We ran PBEsol on Cu₇Rh in Fm3̄m and found that its E_f is 0.0 eV/atom.
We ran WC on ordered GeS₀.₂₅Se₀.₅Te₀.₂₅ in P4mm (remark: doubtful: it includes the strain energy of another functional's geometry) and found that its E_f is -0.2 eV/atom.
We ran HSE06 on monoclinic BaBiO3 in C2/m and found that its E_f is -1.8 eV/atom.
When Sc2Co4MgZn in Amm2 is calculated with PBEsol, the E_f is -0.1 eV/atom.
We ran PBEsol on Ag12Sn2BiSb in I4/mmm and found that its E_f is 0.0 eV/atom.
We ran r²SCAN on SnBa₃Br₂ in Immm and found that its E_f is -1.7 eV/atom.
When Sn₄InPd₂Au in P3̄m1 is calculated with MACE-MPA-0 (machine-learned potential), the E_f is -0.3 eV/atom.
When Ca4Au2O in P21/m is calculated with HSE06 (remark: doubtful: it includes the strain energy of another functional's geometry), the E_f is -1.2 eV/atom.
We ran N12 on Cu₂NaSbS₄ in I4̄2m and found that its E_f is -0.4 eV/atom.
We ran TM on SrCu2GeS4 in I-42m and found that its E_f is -0.8 eV/atom.
We ran PET-OMat-S (machine-learned potential) on Cd₆S₄SeTe in Cm and found that its E_f is -0.6 eV/atom.
We ran r²SCAN on IrGe in P63mc and found that its E_f is 0.2 eV/atom. In experiments on IrGe (Pnma), the formation enthalpy is -66.2 kJ/mol (by direct synthesis calorimetry).